Calculated properties

In2S3 [R-3c], -0.75% uniaxial strain along [0001] | PET-OMat-S (machine-learned potential) | atomic volume: 22.8 Å^3/atom; vs measured: unstrained In2S3 (R-3c): volume 21.83 Å³/atom (diffraction)
cubic potassium hexafluoroaluminate, input cell with Fm-3m symmetry | DFT (PBEsol) | atomic volume: 15.7 Å^3/atom
MgPdNiIn [F4̄3m] | DFT-LDA | atomic volume: 14.8 Å^3/atom
ordered Hf₀.₅Zr₀.₅TiAs [Cmmm] | r2SCAN meta-GGA | atomic volume: 17.5 Å^3/atom